Computed values

Q: What does PBEsol give for L12 AlCu3 (space group Pm-3m, cubic)?
A: The average volume per atom is 11.9 Å³/atom.

Task: estimate the LDA result for Ga4AlP3As2 (space group R3m) (+1.5% biaxial strain in the (10-10) plane).
Answer: theoretical Eg^dir 0.955 eV

Task: estimate the HSE06 result for CuGaLu (space group P63/mmc, hexagonal).
Answer: compression modulus 86 GPa

Q: What does HSE06 give for MgSc2Zr (space group Pmmm, orthorhombic)?
A: The Fermi velocity averaged over the Fermi surface is 2.515 10⁵ m/s.

Q: What does r2SCAN give for RbCsZn2As2 (space group P-3m1)?
A: The maximum phonon frequency at Γ (simulation cell) is 231.6 1/cm.

Task: estimate the HSE06 result for AlS3Si (space group P-31m, trigonal).
Answer: ΔEf -0.86 eV/atom

Q: What does r2SCAN give for C3NbTa4W (space group P3m1, trigonal)?
A: The ρ is 14.05 g/cm^3, the average nearest-neighbor distance is 2.173 angstrom, the a-axis length is 3.105 angstrom, the c lattice constant is 14.68 angstrom and the mean distance d_avg of the 3 nearest atoms from the W site is 2.136 angstrom.

Task: estimate the r2SCAN result for CoZr2 (space group I4/mmm, tetragonal).
Answer: average volume per atom 18.7 Å³/atom
In the lab, CoZr2 (I4/mcm) shows a volume of 18.62 Å³/atom (diffraction).